First-principles data

CsRbRhCl4Br2 (I-4m2) by PET-OMat-S (machine-learned potential) => volume 32.2 Å³ per atom
AuCuSr₄Sb₂ (P4/mmm, No. 123) by PBEsol+D3(BJ) => volume 27.5 Å³ per atom
Pb₂BaTe₃ (P3̄m1, No. 164) by r2SCAN => volume 37.9 Å³ per atom
K₂RbFrCl₄ (P2/m, No. 10) by rSCAN => volume 35.6 Å³ per atom
Hf4CO2N (P4/mmm) by PBEsol => volume 11.5 Å³ per atom
Nb6Pt7 (R-3m) by HISS => volume 16.3 Å³ per atom
AgCoLa₂ (P2₁/m, No. 11) by PBEsol => volume 24.1 Å³ per atom
α-cristobalite SiO2 (P41212) by WC => volume 15.0 Å³ per atom [expt.: volume 14.11 Å³/atom (10 K, diffraction)]
InPt₂ (P6₃/mmc, No. 194) by HSE06 => volume 16.8 Å³ per atom
InAl5B2N8 (P3m1) by r2SCAN => volume 9.9 Å³ per atom
GaInTe₃ (Cmc2₁, No. 36) by HSE06+D3 => volume 32.3 Å³ per atom
alpha-PbO2 (Pbcn) by BEEF-vdW => volume 14.6 Å³ per atom [expt.: volume 13.49 Å³/atom (diffraction)]
PdNiSn6 (P-1) by PET-OMat-S (machine-learned potential) => volume 24.5 Å³ per atom
PdCaSb (P6₃/mmc, No. 194) by HSE06 => volume 25.2 Å³ per atom
Zn₄Au₄Sr₅BaAs₈ (C2/m, No. 12) by r2SCAN => volume 24.4 Å³ per atom
Ta₂GaAlO₈ (Cm, No. 8) by HSE06 => volume 12.1 Å³ per atom
Ni₅Nb₃Ti₂ (P4/mmm, No. 123) by r²SCAN+rVV10 => volume 13.7 Å³ per atom
HgZnTe2 (P3m1) by r2SCAN => volume 32.0 Å³ per atom
InCd₂SbO₆ (R3, No. 146) by r2SCAN => volume 12.6 Å³ per atom
CdSnO₃ (cadmium metastannate) (R32, No. 155) by PBEsol+D3(BJ) => volume 12.9 Å³ per atom
In₃Te (Imm2, No. 44) by r2SCAN => volume 29.7 Å³ per atom
W₃TaSe₈ (Imm2, No. 44), +0.5% strain applied along the [100] axis by GFN1-xTB (tight binding) => volume 18.6 Å³ per atom
Co₄WNb₅ (P4/mmm, No. 123), +0.75% strain applied along the [001] axis by PBEsol => volume 14.4 Å³ per atom
Sc₃YSb₃Te (Immm, No. 71), ordered Immm structure with 50% unlike-atom pairs by PET-OMat-S (machine-learned potential) => volume 26.8 Å³ per atom